First-principles data

Calculations on an isolated sheet of ordered GaSe0.5S0.5 (double layer, interlayer rotation 180°, Se at the Ga top site) with LDA yield a calculated band gap of 1.7 eV. With BLYP, we obtain for InAlNAs [No. 25] a calculated band gap of 0.0 eV. With PBE, we obtain for Co2AgZn [C2/m] a calculated band gap of 0.0 eV. Calculations on 2H-WSe2 [No. 194] with PBEsol0 yield a calculated band gap of 2.0 eV. Measurements on it find a band gap of 1.2 eV (2H). Calculations on Ga3AlP2SbAs [No. 6] (superlattice, 2/2 stacking) with PW91 yield a calculated band gap of 0.3 eV. With HSE06@PBE, we obtain for ordered LaBr1.5Cl1.5 [No. 174] (superlattice, 1/1 stacking) a calculated band gap of 5.9 eV. Calculations on an isolated sheet of molybdenum telluride (MoTe2) (bilayer, parallel stacking, Te over Te) with HSE06@PBE yield a calculated band gap of 1.5 eV. Calculations on Zn2STe [P3m1] with GLLB-SC yield a calculated band gap of 0.8 eV. As measured, ZnS0.5Te0.5 (alloy) has a band gap of 2.36 eV. Calculations on cesium indium chloride (CsInCl3) [No. 225] with HSEsol yield a calculated band gap of 2.3 eV. Measurements on CsInCl3 (charge-ordered distorted double perovskite, I4/m) find an optical gap of 3.0 eV (300 K, optical absorbance). Calculations on an isolated sheet of WSSe (double layer, interlayer rotation 180°, S at the W top site) with HSE06 yield a calculated band gap of 1.6 eV. Calculations on an isolated sheet of tin sulfide (SnS2) (bilayer, 180° twist, S on top of S) with HSE06+D3(BJ) yield a calculated band gap of 2.3 eV. With HSE06, we obtain for a sheet of InBiPBr (two layers, turned 180°, Bi over P) a calculated band gap of 0.0 eV. With SCAN, we obtain for an isolated sheet of thallium oxide (Tl2O) (double layer, interlayer rotation 180°, Tl over a subsurface Tl site) a calculated band gap of 1.0 eV. Calculations on lithium gallium selenide (LiGaSe2) [No. 164] with revTPSS yield a calculated band gap of 0.7 eV. Measurements on LiGaSe2 (Pna21) find a band gap of 3.34 eV (single crystal, 298 K). Calculations on an isolated sheet of BiSbSe3 (bilayer, 180° twist, Se on top of Se) with PBE+D3(BJ) yield a calculated band gap of 0.5 eV. With LDA, we obtain for ordered NiGe0.5Si0.5 [No. 11] a calculated band gap of 0.0 eV. Calculations on an isolated sheet of tin selenide (SnSe2) (bilayer, parallel stacking, Se above subsurface Se) with LDA yield a calculated band gap of 0.6 eV. With rev-vdW-DF2, we obtain for a sheet of GeBrI (two layers, parallel, I over Ge) a calculated band gap of 1.9 eV. Calculations on GaAlSiO [P3m1] with PBE yield a calculated band gap of 0.0 eV. Calculations on V4Ga2PN [No. 187] (superlattice, 2/2 stacking) with SCAN yield a calculated band gap of 0.0 eV. With PBE0@PBE, we obtain for an isolated sheet of indium sulfide (InS) (bilayer, 0° twist, S atop In) a calculated band gap of 2.7 eV. Calculations on hafnium titanium zirconium nitride (HfTiZr2N4) [No. 187] (superlattice, 3/3 stacking) with r2SCAN yield a calculated band gap of 0.0 eV. With AM05, we obtain for lithium silver fluoride (LiAgF) [No. 10] (superlattice, 1/1 stacking) a calculated band gap of 0.0 eV. Calculations on barium nickel arsenide (BaNi2As2) [No. 12] with PBE yield a calculated band gap of 0.0 eV. Measurements on it find a band gap of 0 eV (a metal, no gap).